DFT (PBEsol) predicts that Ta substituting for Hf in a sheet of HfTiS4 (1 in 6) (remark: doubtful) has a substitution energy of 1.39 eV.

hybrid DFT (HSE06) gives the (100) surface plane of LaRuPdSi2 (I-4m2) (6.2 Å slab) a work function of 3.79 eV.

DFT (PBEsol) predicts that the (010) surface of Cd4HgSeTe4 (Cm) (6.8 Å film) has an ionization potential of 5.23 eV.

hybrid DFT (HSE06) gives the (100) surface plane of FrCuO (Cmcm) (9.1 Å slab) an ionization potential of 3.08 eV.

hybrid DFT (HSE06) predicts that HfZr2N2O3 (Cm) has a calculated widest gap near the Fermi level of 4.115 eV and a calculated gap between filled and empty levels of 4.115 eV.

r2SCAN+SOC predicts that the V_Ag⁰ defect (site 1 of 5) in Ag12Zn3Ga (P4/mmm) (32-atom simulation cell, with respect to the elemental phases) (remark: doubtful: it includes the strain energy of another functional's geometry) has a defect formation energy of 0.64 eV.

DFT (PBEsol) gives the (100) surface plane of RbSr2TaO5 (Immm) (8.0 Å slab) an electron affinity of 1.14 eV.

hybrid DFT (HSE06) gives a neutral Co vacancy in Nb2RhCo2 (P4/mbm) (30-atom cell, from the pure elements) (remark: doubtful: it includes the strain energy of another functional's geometry) a defect formation energy of 0.55 eV.

hybrid DFT (HSE06) predicts that the (110) surface plane of V4CrMn3 (P4/mmm) (8.0 Å slab) has a density of states within about 0.2 eV of the Fermi level of 0.514 states/eV per atom.

PET-MAD-S 1.6 (machine-learned potential) gives the (10-11) surface plane of hexagonal diamond elemental silicon (film thickness: 4.4 Å, termination: H) a surface energy relative to the bulk and H2 molecules of 0.384 J/m².

hybrid DFT (HSE06) predicts that Cd8TeSe4S3 (P3m1) (remark: doubtful: it includes the strain energy of another functional's geometry) has an energy of mixing from Cd2SeS and Cd2TeSe in the P3m1 structure of 2.642 meV/atom.

DFT (r2SCAN) predicts that Ag5Au3Al6 (Amm2) (remark: doubtful: the cell and its end members may not have kept one structure) has an energy of mixing from Au4Al3 and Ag4Al3 in the I4/mmm structure of -3.586 meV/atom.

hybrid DFT (HSE06) predicts that Hg substituting for Al in Ba2Al (I4/mmm) (1 in 9) (remark: doubtful) has a substitution energy of -1.04 eV.

DFT (r2SCAN) predicts that the Zn_Al defect (site 2 of 2) in Hf4Nb2Al3C3 (C2/c) (site fraction 1/6) (remark: doubtful) has a substitution energy of 0.57 eV.

mBEEF gives Sc2Co2RhSn2 (Cm) a density of states within about 0.4 eV of the Fermi level of 0.581 states/eV per atom.

DFT (r2SCAN) predicts that the P_Sn defect (next to 2 Si and 2 Sn) in Sn3Ge8Si (Pmm2) (site fraction 1/12) has a substitution energy of 0.05 eV.

AM05 gives a neutral Pb vacancy (site 2 of 4) in Pb4Sn4S7Se (Pm) (32-atom cell, from the pure elements) (remark: doubtful: it includes the strain energy of another functional's geometry) a defect formation energy of 1.48 eV.

r2SCAN+D3(BJ)-ATM+SOC gives MgZn3Se3Te (R3m) a hole mass (harmonic mean over directions) of 0.275 m_e.

DFT (PBEsol) gives the (110) surface of TiRh4Al5 (P4/mmm) (6.3 Å film) a density of states within about 0.2 eV of the Fermi level of 0.612 states/eV per atom.

HSEsol predicts that the (100) surface plane of LiAgMoO4 (I-4) (12.6 Å slab) has a calculated band gap of 4.30 eV.

vdW-DF2 predicts that the (11-20) surface of FeCo2Ni2 (R3m) (7.4 Å film) has a net moment of 1.45 μB per atom.

DFT (r2SCAN) predicts that alpha-caesium tetraiodocadmate has a calculated widest gap near the Fermi level of 3.401 eV and a calculated gap between filled and empty levels of 3.401 eV.

Measurements on HfPdSi (Pnma) find a = 6.57, b = 3.874, c = 7.565 Å (diffraction, on the paper's own axes). DFT (r2SCAN) predicts that HfPdSi (Pnma) has a lattice constant a of 6.578 Å, a lattice constant b of 3.864 Å and a lattice constant c of 7.565 Å.

hybrid DFT (HSE06) gives the (110) surface plane of PdNi3B2 (Fmm2) (3.7 Å slab) a calculated band gap of 0.00 eV.